When ferric oxychloride (FeOCl) in #59 is calculated with DFT-PBEsol, the bulk modulus is 24 GPa. Experiment gives it a bulk modulus of 45 GPa (FeOCl type, 6 K, XRD equation of state). We ran MS2 on scandium orthoaluminate perovskite in #62 and found that its bulk modulus is 226 GPa. When it is measured, the bulk modulus is 218 GPa (isothermal equation of state from diffraction to 5.2 GPa). We ran AM05 on Co2SiO4 in Pnma and found that its lattice constant a is 9.960 Å, its lattice constant b is 5.815 Å and its lattice constant c is 4.841 Å. As measured, it has a = 10.287, b = 5.989, c = 4.778 Å (55 K, diffraction, on the paper's own axes). When melonite (nickel ditelluride) is calculated with DFT-PBEsol, the lattice constant a is 3.834 Å and the lattice constant c is 5.137 Å. When it is measured, a = 3.861, c = 5.297 Å (CdI2 type). When trimanganese tetroxide (Mn3O4) in #141 is calculated with vdW-DF2, the computed least direct gap is 0.93 eV. When Au2 K2 S4 Sn1 in #2 is calculated with LAK, the energy of formation is -0.87 eV per atom. When rock-salt palladium monohydride is calculated with DFT-PBE, the bulk modulus is 175 GPa. In the lab, it shows a bulk modulus of 130 GPa (298 K, DAC XRD compression). When enargite-type copper(I) tetrathiophosphate is calculated with DFT-PBEsol, the volume is 16.8 Å³ per atom. In experiments on it, the volume is 17.52 Å³/atom (diffraction).